Simulation summary

1. Ba2HfRuO6 (P4/mmm, No. 123), -1.6% biaxial strain in the (001) plane: r²SCAN (remark: not the ground state) lattice parameter a 4.028 Å, unit-cell parameter c 8.276 Å, mass density 8.039 g/cm3, mean nearest-neighbour distance 2.185 Å, shortest Ba–X distance (X in the first shell) 2.849 Å, maximum first-shell bond length around barium 2.926 Å
2. WMo (Ama2, No. 40), +0.8% biaxial strain in the (010) plane: r²SCAN lattice parameter a 5.101 Å, unit-cell edge length b 7.077 Å, unit-cell parameter c 7.186 Å, mass density 14.33 g/cm3, mean nearest-neighbour distance 2.597 Å, shortest W–X distance (X in the first shell) 2.519 Å
3. InAl3P2As2 (R3m, No. 160), at 1 GPa: GGA-PBEsol lattice parameter a 3.998 Å, unit-cell parameter c 78.27 Å, mass density 3.748 g/cm3, mean nearest-neighbour distance 2.406 Å, shortest In–X distance (X in the first shell) 2.490 Å, maximum first-shell bond length around indium 2.613 Å
4. ScRh6AsP3 (P-6, No. 174): GGA-PBE lattice parameter a 7.096 Å, unit-cell parameter c 3.711 Å, mass density 8.517 g/cm3, mean nearest-neighbour distance 2.349 Å
5. Al2AsSb (R3m, No. 160), -1% biaxial strain in the (11-20) plane: GGA-PBE lattice parameter a 4.202 Å, unit-cell parameter c 20.54 Å, mass density 3.944 g/cm3, mean nearest-neighbour distance 2.525 Å, shortest Sb–X distance (X in the first shell) 2.618 Å, maximum first-shell bond length around antimony 2.664 Å
6. hexagonal NbB2: GGA-PBE lattice parameter a 3.109 Å, unit-cell parameter c 3.324 Å, mass density 6.838 g/cm3, mean nearest-neighbour distance 2.012 Å, shortest Nb–X distance (X in the first shell) 2.446 Å, maximum first-shell bond length around niobium 2.446 Å; vs experiment: a = 3.089, c = 3.3 Å (ε, AlB2 type), density = 7 g/cm³ (ε, hexagonal, theoretical density from lattice)
7. ScGe2TaO6 (Fm-3m, No. 225), at 4.5 GPa: r²SCAN lattice parameter a 7.952 Å, mass density 6.171 g/cm3, mean nearest-neighbour distance 2.131 Å, shortest O–X distance (X in the first shell) 1.952 Å, maximum first-shell bond length around oxygen 2.024 Å, relative volume change -2.399 %
8. Ti6CN5 (C2/m, No. 12), -1.5% biaxial strain in the (001) plane: GGA-PBE lattice parameter a 9.389 Å, unit-cell edge length b 4.192 Å, unit-cell parameter c 6.075 Å, mass density 5.398 g/cm3, mean nearest-neighbour distance 2.096 Å, shortest N–X distance (X in the first shell) 2.096 Å
9. monoclinic HfO2 (P21/c), -1.2% biaxial strain in the (001) plane: r²SCAN lattice parameter a 5.032 Å, unit-cell edge length b 5.097 Å, unit-cell parameter c 5.326 Å, mass density 10.36 g/cm3, mean nearest-neighbour distance 2.047 Å, shortest Hf–X distance (X in the first shell) 2.013 Å; vs experiment: HfO2 (P21/c): a = 5.116, b = 5.172, c = 5.295 Å (on the paper's own axes); unstrained HfO2 (monoclinic, baddeleyite type, P21/c): density = 10.108 g/cm³ (298 K, X-ray density)
10. Sn2GeSi7 (Cm, No. 8), -2% biaxial strain in the (010) plane: GGA-PBE lattice parameter a 20.54 Å, unit-cell edge length b 4.087 Å, unit-cell parameter c 5.623 Å, mass density 3.704 g/cm3, mean nearest-neighbour distance 2.394 Å, shortest Si–X distance (X in the first shell) 2.337 Å
11. Na5LiS6 (Amm2, No. 38): GGA-PBE lattice parameter a 5.317 Å, unit-cell edge length b 13.13 Å, unit-cell parameter c 7.578 Å, mass density 1.973 g/cm3, mean nearest-neighbour distance 2.499 Å, shortest Li–X distance (X in the first shell) 2.710 Å
12. NiO (Fm-3m): GGA-PBE lattice parameter a 4.213 Å, mass density 6.633 g/cm3, mean nearest-neighbour distance 2.107 Å, shortest O–X distance (X in the first shell) 2.107 Å, maximum first-shell bond length around oxygen 2.107 Å; vs experiment: a = 4.177 Å (undoped), density = 6.67 g/cm³ (slightly nickel-deficient)